Cs₂Bi₂O₅ (space group P1, no. 1), -2.25% [100] uniaxial strain by HSEsol => theoretical band gap 2.41 eV
Cs2HgSe2 (space group I4/mmm) by LDA => volume 43.3 Å³ per atom [expt.: Cs2HgSe2 (Pbam): volume 39.83 Å³/atom (100 K, diffraction)]
Zr₂SiAsTe₂ (space group P4̄m2, no. 115), +2.25% biaxial strain in (001), no Poisson relaxation by r2SCAN+D3(BJ) => wavenumber of the lowest-lying optical phonon at the Brillouin zone centre (negative if imaginary) 65.08 cm-1
RbTlSiSe₃ (space group P1, no. 1) by PBEsol => volume 30.5 Å³ per atom
TaNb₃V₄Al₄ (space group Pmm2, no. 25) by PBEsol => near-Fermi-level density of states (DOS, window half-width ≈ 0.4 eV) 0.875 states/eV per atom, modulus of rigidity (Hill average) 84.68 GPa, aggregate Young's modulus Y (VRH) 218.5 GPa, maximum phonon frequency at Γ (simulation cell) 512.2 cm-1, mixing energy relative to TaVAl and NbVAl in the Imma structure 1.558 meV atom⁻¹, Hill-averaged Poisson ratio 0.290
Ca₃Ga₂O₆ (space group I4/mmm, no. 139) by r2SCAN+D3(BJ)-ATM => formation energy from the elements -2.73 eV per atom
ZrSi₄C₅ (space group P3m1, no. 156) by PBEsol (remark: doubtful) => orientationally averaged electronic relative permittivity εr,∞ 10.67, long-wavelength refractive index n∞ averaged over polarisation directions 3.267
MgAg₂SnS₄ (space group P4̄2m, no. 111) by MVS => theoretical band gap 1.43 eV
Sn₃AsO₄F₃ (space group R3, no. 146), keeping the Sn₃PO₄F₃ lattice by PBEsol (remark: doubtful: two programs disagree under PBEsol) => theoretical band gap 3.18 eV
Ga3GeCN3 (space group Pm), on the lattice of Ga3SiCN3 by r²SCAN => wavenumber of the lowest-lying optical phonon at the Brillouin zone centre (negative if imaginary) 141.0 cm-1, orientationally averaged electronic relative permittivity εr,∞ 5.734, long-wavelength refractive index n∞ averaged over polarisation directions 2.395
MgHfCu₄ (space group F4̄3m, no. 216) by SCAN => formation energy from the elements -0.20 eV per atom
BeCd3O4 (space group I-42m) by PBEsol => formation energy from the elements -1.40 eV per atom